DFT results

Compound & Space group & System & Functional & Remark & Result & expt. \\
\hline
MnFeNi & I4mm & (110) slab, thickness t = 6.9 Å & PBEsol & - & mean distance to the nearest neighbour 2.376 Å; distance between the film's outermost nuclei 5.511 Å; shortest distance between two atoms 2.314 Å & - \\
MgAlB4 & Immm & (100) surface, 7.6 Å film & PET-OMat-S (machine-learned potential) & - & surface energy 2.4 J/m2 & - \\
Ga2Al2BP5 & Cm & neutral Vac_Ga center (site 1 of 2), simulation box of 30 atoms & PBE+D3(BJ) & doubtful & net spin moment of the cell 0.082 μB; largest spin moment on one atom 0.015 μB & - \\
TiSn3S8 & R-3m & neutral S vacancy (next to 3 Sn), 24-atom cell & r2SCAN & - & mean outward shift of the defect site's first shell of neighbours 0.056 Å; largest shift of a host atom 0.503 Å & - \\
Pt2Pd3 & C2/m & (100) slab, thickness t = 8.1 Å & PBE & - & surface energy 1.6 J/m2 & - \\
bcc W & - & (110) slab, thickness t = 9.0 Å & PBE & doubtful: it includes the strain energy of another functional's geometry & surface energy 3.3 J/m2 & W (Im-3m): mean surface energy 2.9 J/m² \\
TiSnS3Se & Pm & sheet, thickness of 2 layers & LDA & - & density of states within about 0.2 eV of the Fermi level 0.218 states/eV per atom & - \\
ScPO4 & I-4 & Pb_Sc center, 1/4 substitution & PBEsol & - & net spin moment of the cell 1 μB; largest spin moment on one atom 0.160 μB & - \\
GeSi9 & R3m & - & PET-MAD-S 1.6 (machine-learned potential) & - & shear modulus (Hill average) 54.53 GPa; Young's modulus (Hill average) 134.9 GPa; elastic constant C11 166.2 GPa; elastic constant C12 50.35 GPa; elastic constant C13 40.30 GPa; elastic constant C33 175.5 GPa & - \\
PtTe & R-3m & - & PBEsol & - & lattice constant a 3.957 Å; lattice constant c 19.91 Å; density 11.91 g/cm³; mean distance to the nearest neighbour 2.596 Å; shortest distance between two atoms 2.596 Å & a = 3.958, c = 19.819 Å (295 K, powder X-ray diffraction) \\
WMoTe2Se2 & Pm & - & optB88-vdW & - & hole mass (harmonic mean over directions) 1.394 m_e & - \\
Ti3V2Si3 & P63/mcm & - & optB88-vdW & - & volume 14 Å³/atom & - \\
HfSnS4 & P2/m & - & r2SCAN+D3(BJ) & - & lattice constant a 5.916 Å; lattice constant b 3.630 Å; lattice constant c 6.362 Å; density 5.172 g/cm³; mean distance to the nearest neighbour 2.541 Å; β of the conventional cell 91.27 ° & - \\
Bi2Sb2S3Te3 & Cm & sheet, thickness of 2 layers & PBE+D3(BJ) & - & mean distance to the nearest neighbour 2.821 Å; height between the outermost atoms 16.97 Å; mean spacing of the layers 9.701 Å & - \\
Ge2BiSb3Te8 & Pm & sheet, 1 ML & HSE06@PBE & doubtful & ionization potential 5.3 eV & - \\
RuNiSi2 & P21 & - & PBEsol & - & bulk modulus 234 GPa & - \\
CaC2 & Cmcm & (001) slab, thickness t = 4.8 Å & LDA & - & density of states within about 0.2 eV of the Fermi level 0.680 states/eV per atom & - \\
Pt7Au & Fm-3m & - & SevenNet-l3i5 (machine-learned potential) & - & volume 16 Å³/atom & - \\
Ge3SSeTe & Cm & (010) surface, 4.0 Å film & r2SCAN & doubtful: it includes the strain energy of another functional's geometry & surface energy 0.2 J/m2 & - \\
CoAl & R-3m & (10-10) slab, thickness t = 6.2 Å & r2SCAN & doubtful & work function 4.4 eV & - \\
monoclinic Cr3Se4 & - & - & PBE & - & magnetic moment 1.4 μB/atom & - \\
GeSiO4 & C2221 & (110) surface, 10.0 Å film & PBE & doubtful: it includes the strain energy of another functional's geometry & surface energy 1.1 J/m2 & - \\
LiCu & P4/mmm & - & WC & doubtful: it includes the strain energy of another functional's geometry & energy of mixing from Li and Cu in the Fm-3m structure 20.74 meV/atom & - \\
Ga2PAs & Pmn21 & (100) slab, thickness t = 3.9 Å & r2SCAN & - & ionization potential 5.7 eV & - \\
anatase HfO2 & I41/amd & (001) surface, 10.5 Å film & HSE06@PBE & - & ionization potential 7.1 eV & - \\
NaKCl2 & R-3m & (11-20) slab, thickness t = 6.4 Å & LDA & - & ionization potential 6.0 eV & - \\
MgScGaO4 & R3m & (11-20) slab, thickness t = 8.2 Å & PBE & - & ionization potential 5.7 eV & - \\
AuCu2AsSeS3 & Cm & - & PBE+D4 & - & formation energy -0.1 eV/atom & - \\
TiCuAl4 & I-4m2 & Pd_Cu center, 1/4 substitution & PBE & - & lattice constant a 3.942 Å; lattice constant c 23.55 Å; mean distance from the doped site to its 12 nearest neighbours 2.796 Å; change in volume per atom 0.477 % & - \\
HfSSe & P3m1 & sheet, 4 layers & HSE06@PBE & doubtful & electron affinity 4.8 eV & - \\
Ag3CuSn2 & Immm & (010) slab, thickness t = 8.4 Å & PBE & doubtful & density of states within about 0.2 eV of the Fermi level 0.381 states/eV per atom & - \\
CsKNiF6 & F-43m & neutral F vacancy, 36-atom cell & PBEsol & - & mean outward shift of the defect site's first shell of neighbours -0.027 Å; largest shift of a host atom 0.984 Å & - \\